Calculations on monoclinic Mg$_2$Sn$_2$S$_3$Se (Cm) with DFT-PBEsol yield a hole effective mass (harmonic mean over directions) of 0.602 m_0.
With HSEsol, we obtain for a sheet of Pb3GeSSe2Te (+1.5% uniaxial strain along a shortest lattice vector, other dimensions held) a computed minimum direct band gap of 1.577 eV.
Calculations on rhombohedral Fe$_2$Co$_2$Pd (R3m) with MACE-MPA-0 (machine-learned potential) yield a Hill-averaged shear modulus G$_H$ of 56.91 GPa, a VRH Young's modulus of 153.6 GPa, an elastic constant C$_{11}$ of 299.8 GPa, an elastic constant C$_{12}$ of 133.9 GPa, an elastic constant C$_{13}$ of 94.05 GPa and an elastic constant C$_{33}$ of 292.6 GPa.
Calculations on Co3PtPdNi (Pmm2) with DFT-PBE yield a cell volume per atom of 12.6 Å³ per atom.
With revTPSS, we obtain for tetragonal Li$_2$MnCoAs$_2$ (P-4m2) (-2.4% (001) biaxial strain) an electronic density of states near the Fermi level (within about 0.2 eV) of 0.442 states/eV per atom, a spin polarization around the Fermi energy of 13.99 % and a maximum local spin moment of 2.826 Bohr magnetons.
With MACE-MPA-0 (machine-learned potential), we obtain for tetragonal LiAgO (P4/mmm) a θ$_D$ from elastic constants of 387.2 K.
Calculations on rhombohedral CuAg$_7$O$_4$ (R-3m) with DFT-r2SCAN (remark: doubtful: the gap is so narrow that the bands may be inverted) yield a hole effective mass (harmonic mean over directions) of 0.506 m_0.
With DFT-PBE, we obtain for NbP (I41md) a cell volume per atom of 16.0 Å³ per atom.
With BLYP, we obtain for monoclinic PdNi$_7$Ge$_4$Si$_4$ (Pm) (+1.6% [001] uniaxial strain) a computed E$_{gap}$ of 0.00 eV.
With DFT-PBEsol, we obtain for cubic perovskite RbMnF$_3$ (+2% (001) biaxial strain) (remark: doubtful) a hole effective mass (harmonic mean over directions) of 2.854 m_0.
With optB88-vdW, we obtain for monoclinic In$_2$GaAl$_2$P$_5$ (Cm) a hole effective mass (harmonic mean over directions) of 0.266 m_0.
With DFT-PBE, we obtain for rhombohedral Zn$_2$SeTe (R3m) (-3% (0001) biaxial strain) a lowest optical phonon frequency at Γ (imaginary shown as negative) of 46.84 cm⁻¹.
With DFT-PBE, we obtain for monoclinic RbNaH$_2$O$_2$ (Pm) (+3% (001) biaxial strain, out-of-plane dimension fixed) a strain energy of 3.709 meV per atom and an average in-plane stress (σ$_{xx}$ + σ$_{yy}$)/2 (tensile > 0) of 1.068 GPa.
Calculations on a sheet of WS$_2$ (in-plane ε$_{xx}$ = ε$_{yy}$ = -0.75%) with MACE-MPA-0 (machine-learned potential) yield a lowest optical phonon frequency at Γ (imaginary shown as negative) of 265.7 cm⁻¹.
With GW (G₀W₀@PBEsol), we obtain for galena (PbS) (Fm-3m) (+2.4% uniaxial strain along [001]) a computed minimum direct band gap of 0.802 eV. Measurements on unstrained PbS (rocksalt, Fm-3m) find a smallest direct gap of 0.41 eV (300 K).
With PBE+U, we obtain for orthorhombic Cr$_2$Sb$_2$Ga$_2$O$_9$ (Pbam) a net magnetization of 0.00 μ_B/atom.
Calculations on SnSiO4 (I41md) (+1% uniaxial strain along [001], other dimensions held) with DFT-PBE yield a m$_e$* of 0.25 m_0.
Calculations on trigonal GaBBi$_2$ (P3m1) (+1.6% (0001) biaxial strain, out-of-plane dimension fixed) with r²SCAN+rVV10 yield an electronic density of states near the Fermi level (within about 0.2 eV) of 0.196 states/eV per atom.
With PBE+D3(BJ), we obtain for orthorhombic GaSBr (Pmmn) (-1.2% [010] uniaxial strain) a cell volume per atom of 22.8 Å³ per atom.
With r²SCAN+rVV10, we obtain for 1T-SnSe$_2$ (P-3m1) a cell volume per atom of 26.4 Å³ per atom. Experimentally, it has a volume of 25.74 Å³/atom (diffraction).
Calculations on cubic BaSrZr$_2$O$_6$ (Fm-3m) with SevenNet-0+D3(BJ) (machine-learned potential) yield a cell volume per atom of 14.9 Å³ per atom.
With PET-MAD-S 1.6 (machine-learned potential), we obtain for trigonal Ti$_2$MoCu$_3$ (P3m1) (pressure: 15 GPa) a cell volume per atom of 12.8 Å³ per atom.
With PET-OMat-S (machine-learned potential), we obtain for CaF2-type CoSi$_2$ a cell volume per atom of 12.8 Å³ per atom. Measurements on it find a volume of 12.87 Å³/atom (diffraction).
Calculations on hexagonal ScNi$_5$ (P6/mmm) (-1.6% [0001] uniaxial strain) with DFT-PBEsol yield a net magnetization of 0.26 μ_B/atom.
With RPBE, we obtain for cubic perovskite SrRuO$_3$ a net magnetization of 0.38 μ_B/atom. Experiment gives SrRuO3 (Pnma) a net moment of 0.324 μB/atom (roughly, extrapolated to 0 K, by SQUID magnetometry, on a single crystal).
With DFT-PBEsol, we obtain for trigonal MgCd$_2$Hg$_3$Se$_6$ (P3m1) (+1% [1-100] uniaxial strain) an average strain perpendicular to the loading direction of -0.384 %.
With DFT-r2SCAN, we obtain for monoclinic K$_4$Mn$_2$O$_5$ (P2$_1$/c) a maximum local spin moment of 3.730 Bohr magnetons.
Calculations on marcasite-type FeSe2 (Pnnm) with DFT-PBEsol (remark: doubtful) yield a cell volume per atom of 16.5 Å³ per atom. Experiment gives it a volume of 16.52 Å³/atom (198 K, diffraction).
Calculations on strontiofluorite (SrF$_2$) with DFT-PBE (remark: doubtful; without LO-TO splitting) yield a top zone-centre optical mode of 279 cm⁻¹. In experiments on it, the highest zone-centre phonon is 383 cm⁻¹ (fluorite, 300 K).
With PET-OMat-S (machine-learned potential), we obtain for tetragonal Ru$_2$PtNi$_9$ (P4/mmm) a heat of formation of 0.07 eV/atom.
Calculations on monoclinic Sc$_2$GeSiO$_7$ (Cm) with rigid-ion Morse (force field) yield a cell volume per atom of 12.1 Å³ per atom.
With DFT-PBE, we obtain for Sr2ZrHfO6 (Fm-3m) a m$_e$* of 0.48 m_0.